{"formula": "LaGa2", "sg": "P6/mmm", "xc": "PW91", "V/N [Å³ per atom]": 24, "measured": "volume 23.72 Å³/atom (293 K, diffraction)"}
{"formula": "hexagonal zinc selenide", "xc": "PET-OMat-S (machine-learned potential)", "V/N [Å³ per atom]": 24, "measured": "volume 22.39 Å³/atom (diffraction)"}
{"formula": "CuAu-ordered InGaSb2", "sg": "P-4m2", "xc": "LAK", "V/N [Å³ per atom]": 34}
{"formula": "zincite (zinc oxide)", "case": "+1.2% (0001) biaxial strain", "xc": "PBEsol", "V/N [Å³ per atom]": 12, "measured": "unstrained ZnO (P63mc): volume 11.80 Å³/atom (diffraction)"}
{"formula": "BaCu2Se2", "sg": "I4/mmm", "xc": "MACE-MPA-0 (machine-learned potential)", "V/N [Å³ per atom]": 22, "measured": "volume 21.52 Å³/atom (diffraction)"}
{"formula": "Ti2CAl MAX phase", "sg": "P63/mmc", "xc": "r2SCAN", "V/N [Å³ per atom]": 14}
{"formula": "PbBrCl", "sg": "P4/nmm", "xc": "r2SCAN", "V/N [Å³ per atom]": 30}
{"formula": "CdGeN2 (cadmium germanium nitride)", "sg": "R-3m", "xc": "PBEsol", "V/N [Å³ per atom]": 11}
{"formula": "δ-HAlO2", "sg": "Pmn2_1", "xc": "PBEsol", "V/N [Å³ per atom]": 7, "measured": "volume 7.05 Å³/atom (diffraction)"}
{"formula": "fcc calcium", "case": "+2% (111) biaxial strain", "xc": "MEAM (force field)", "V/N [Å³ per atom]": 45, "measured": "unstrained Ca (Fm-3m): volume 43.34 Å³/atom (diffraction)"}
{"formula": "Na2Te", "sg": "Fm-3m", "xc": "PBEsol", "V/N [Å³ per atom]": 32, "measured": "volume 32.42 Å³/atom (diffraction)"}
{"formula": "double perovskite Ba2CdWO6", "sg": "Fm-3m", "xc": "PBE", "V/N [Å³ per atom]": 15}
{"formula": "rock-salt SrO", "sg": "Fm-3m", "xc": "PBE", "V/N [Å³ per atom]": 18, "measured": "volume 14.99 Å³/atom (diffraction)"}
{"formula": "alpha-quartz SiO2", "sg": "P3121", "case": "at 8 GPa", "xc": "Vashishta (force field)", "V/N [Å³ per atom]": 11, "measured": "SiO2 (P3221) at ambient pressure: volume 12.55 Å³/atom (diffraction)"}
{"formula": "LiBC", "sg": "P63/mmc", "case": "+1% uniaxial strain along [1-100]", "xc": "PBE", "V/N [Å³ per atom]": 8}
{"formula": "Ga2AlP3", "sg": "I-4m2", "xc": "GFN1-xTB (tight binding)", "V/N [Å³ per atom]": 22}
{"formula": "Sc4Se3N", "sg": "Pm-3m", "xc": "PBE", "V/N [Å³ per atom]": 18}
{"formula": "hcp rhenium", "sg": "P6_3/mmc", "case": "at p = 2 GPa", "xc": "EAM (force field)", "V/N [Å³ per atom]": 15, "measured": "Re (P63/mmc) at ambient pressure: volume 14.71 Å³/atom (diffraction)"}
{"formula": "NaN3", "sg": "R-3m", "xc": "PET-OMat-S (machine-learned potential)", "V/N [Å³ per atom]": 15}
{"formula": "TaWVRu", "sg": "F-43m", "xc": "PBEsol", "V/N [Å³ per atom]": 15}
{"formula": "argutite (germanium dioxide)", "xc": "PBEsol+D3(BJ)", "V/N [Å³ per atom]": 10, "measured": "volume 9.21 Å³/atom (diffraction)"}
{"formula": "Ti2Cd", "sg": "I4/mmm", "xc": "vdW-DF-C09", "V/N [Å³ per atom]": 18, "measured": "volume 18.36 Å³/atom (diffraction)"}
{"formula": "ordered RbI0.25Br0.75", "sg": "Pm-3m", "xc": "PET-OMAD-S (machine-learned potential)", "V/N [Å³ per atom]": 42}
{"formula": "ScCdGe", "sg": "P63mc", "xc": "SevenNet-l3i5 (machine-learned potential)", "V/N [Å³ per atom]": 20}
{"formula": "HfSiC2", "sg": "P3m1", "case": "+1.6% (0001) biaxial strain", "xc": "revPBE", "V/N [Å³ per atom]": 14}
{"formula": "cubic rubidium sulfide", "xc": "SevenNet-l3i5 (machine-learned potential)", "V/N [Å³ per atom]": 41, "measured": "volume 37.31 Å³/atom (diffraction)"}
{"formula": "Mo2CGe", "sg": "P6_3/mmc", "xc": "MACE-MPA-0 (machine-learned potential)", "V/N [Å³ per atom]": 13}
{"formula": "NbGeSb", "sg": "P4/nmm", "xc": "PET-OMat-S (machine-learned potential)", "V/N [Å³ per atom]": 20}
{"formula": "zincblende cadmium telluride", "sg": "F-43m", "xc": "LAK", "V/N [Å³ per atom]": 38, "measured": "volume 34.01 Å³/atom (diffraction)"}
{"formula": "TlBiTe2 (thallium bismuth telluride)", "sg": "R-3m", "xc": "rev-vdW-DF2", "V/N [Å³ per atom]": 36}
{"formula": "gamma-magnesium silver antimonide", "xc": "PBEsol", "V/N [Å³ per atom]": 23, "measured": "MgAgSb (I-4c2): volume 22.27 Å³/atom (diffraction)"}
{"formula": "IrSn2", "sg": "Fm-3m", "xc": "PBEsol", "V/N [Å³ per atom]": 21, "measured": "volume 21.22 Å³/atom (diffraction)"}